We ran PBEsol on Nb2IrPd (#123) (remark: without LO-TO splitting) and found that its highest-frequency Γ mode without LO–TO splitting is 232 cm^-1.
When In3BAl2Sb6 (Pmm2) is calculated with r2SCAN (remark: without LO-TO splitting), the highest-frequency Γ mode without LO–TO splitting is 507 cm^-1.
When Ir7Zn (#225) is calculated with HSE06 (remark: without LO-TO splitting), the highest-frequency Γ mode without LO–TO splitting is 214 cm^-1.
We ran SevenNet-l3i5 (machine-learned potential) on ilmenite-type NaMnCl3 (biaxial ε∥ = +1.5%, (11-20) plane) (remark: without LO-TO splitting) and found that its highest-frequency Γ mode without LO–TO splitting is 233 cm^-1.
When Ga5N2As2Sb (#160) is calculated with PET-OMAD-S (machine-learned potential) (remark: without LO-TO splitting), the highest-frequency Γ mode without LO–TO splitting is 590 cm^-1.
When TiGeO4 (#13) is calculated with PBEsol (remark: without LO-TO splitting), the highest-frequency Γ mode without LO–TO splitting is 781 cm^-1.
When β1-Cu3Al (#225) (+2% uniaxial strain parallel to [001]) is calculated with PBEsol (remark: without LO-TO splitting), the highest-frequency Γ mode without LO–TO splitting is 299 cm^-1.
When Ge3Si7 (#44) is calculated with r2SCAN (remark: without LO-TO splitting), the highest-frequency Γ mode without LO–TO splitting is 502 cm^-1. Experimentally, Ge3Si7 (alloy, Fd-3m) has a highest zone-centre phonon of 499 cm⁻¹ (film, Raman).
We ran rev-vdW-DF2 on 1T-HfS2 (P-3m1) (+0.75% biaxial strain in the (0001) plane) (remark: without LO-TO splitting) and found that its highest-frequency Γ mode without LO–TO splitting is 324 cm^-1. When unstrained HfS2 (1T, P-3m1) is measured, the highest zone-centre phonon is 337.4 cm⁻¹ (single crystal, 300 K, Raman scattering).
When La2Ni3P4 (#115) is calculated with PET-OMat-S (machine-learned potential) (remark: without LO-TO splitting), the highest-frequency Γ mode without LO–TO splitting is 333 cm^-1.
When CdSnSb2 (#122) is calculated with r2SCAN (remark: without LO-TO splitting), the highest-frequency Γ mode without LO–TO splitting is 180 cm^-1.
When LuBrI2 (#11) (biaxial ε∥ = +1.5%, (010) plane) is calculated with rVV10 (remark: without LO-TO splitting), the highest-frequency Γ mode without LO–TO splitting is 156 cm^-1.
When Zr2AgGa (#123) is calculated with r2SCAN (remark: without LO-TO splitting), the highest-frequency Γ mode without LO–TO splitting is 214 cm^-1.
When YRhCuSi2 (#119) is calculated with PET-OMAD-S (machine-learned potential) (remark: without LO-TO splitting), the highest-frequency Γ mode without LO–TO splitting is 424 cm^-1.
We ran PBEsol on Ni2CuSn (#139) ((001) biaxial strain, ε∥ = +2%, ε⊥ = 0) (remark: without LO-TO splitting) and found that its highest-frequency Γ mode without LO–TO splitting is 225 cm^-1.
We ran SOGGA on Tl2ZrF6 (#164) (remark: without LO-TO splitting) and found that its highest-frequency Γ mode without LO–TO splitting is 566 cm^-1.